Simulation summary

* (112)-oriented LaPt2Si2 surface [P4/nmm, #129]: r2SCAN E_vac − EF 3.80 eV
* NaGaH4 [Cmcm]: r2SCAN formation energy from the elements -0.17 eV atom⁻¹
* BaGe5 [Imma, #74]: r2SCAN volumetric mass density 5.81 g/cc, energy relative to competing phases 126 meV atom⁻¹, cohesive energy 3.76 eV atom⁻¹, DOS(EF) 0.23 per eV per atom
* Nb2CuSi2 [C2/m, #12]: r2SCAN+rVV10 modulus of rigidity 103 GPa, Young's modulus of elasticity 264 GPa
* LaPtGeSi [Cmcm]: r2SCAN, for the best-conducting or the mean polarisation (remark: above a zero of ε1 at 1.50 eV that is too damped to count) first plasmon energy Ep (best-conducting or mean polarisation) 15.53 eV
* (101)-oriented Fe8Ni surface [I4/mmm, #139]: r2SCAN E_vac − EF 4.00 eV
* YGe2 [Cmmm]: r2SCAN formation energy from the elements -0.61 eV atom⁻¹
* Cu2HgIn2S5 [Cm]: HSE06 HSE06 lattice thermal conductivity in the a direction at 300 K from the phonon BTE 1.58 W m⁻¹ K⁻¹, lattice thermal conductivity along the b axis at 300 K from the Boltzmann transport equation with HSE06 2.33 W m⁻¹ K⁻¹, c-axis lattice thermal conductivity at 300 K from the Boltzmann transport equation with HSE06 1.71 W m⁻¹ K⁻¹, mean free path above which phonons carry half of the heat at 300 K (Boltzmann transport, HSE06) 58.6 nm, isotopically pure mean κL at 300 K (HSE06, BTE) 1.88 W m⁻¹ K⁻¹, relative weight of the four-phonon channel in the scattering of phonons that carry heat, from HSE06-based Boltzmann transport at 300 K 27.6 %
* MgSi2O5 [Pbam, #55]: DD-RSH-CAM calculated band gap 8.98 eV
* W2O3I4 [C2/m, #12]: r2SCAN+rVV10 (remark: the magnetic order is undecided) max. atomic moment 0.10 Bohr magnetons, saturation magnetization 0.02 T, abs((N_↑ − N_↓)/(N_↑ + N_↓)) at EF 6 %, ferromagnetic stabilization energy relative to the lowest competing magnetic order -6 meV per magnetic atom
* Nd3GaO6 [Cmc21], (110) surface: r2SCAN specific surface energy 1.04 J m⁻²
* ThS [Fm-3m]: r2SCAN compression modulus 124 GPa [lab value: bulk modulus 145 GPa (high-pressure X-ray diffraction)]
* rock-salt LaO [Fm-3m]: r2SCAN 300 K resistivity of 8-nm-wide square nanowires from r2SCAN, corrected for spin-orbit interaction where applicable 40.9 micro-ohm cm, Drude relaxation time at 300 K (r2SCAN, with any spin-orbit correction) 3.4 fs, ρph(77 K) from Ziman's formula (r2SCAN, with any SOC correction) 5.29 micro-ohm cm, unscreened free-carrier plasma energy (r2SCAN meta-GGA, any SOC correction included) 6.68 eV, d ln ρe-ph/dT at T = 300 K (r2SCAN, SOC-corrected where applicable) 0.365 % per K, resistivity along the most resistive direction divided by that along the least resistive (r²SCAN, any spin-orbit correction included) 1.00
* zircon LuVO4: HSE06 calculated Eg (direct) 4.48 eV, calculated Eg^SOC 4.48 eV [lab value: band gap 3.8 eV (single crystal), band gap 3.79 eV (normal-incidence reflectance maximum)]
* Sr2PtCu [P21/m, #11]: r2SCAN cell volume per atom 27.1 A^3/atom
* Ga2GeTe [I-42d]: r2SCAN, without spin-orbit coupling, over all directions electron effective mass 0.05 mₑ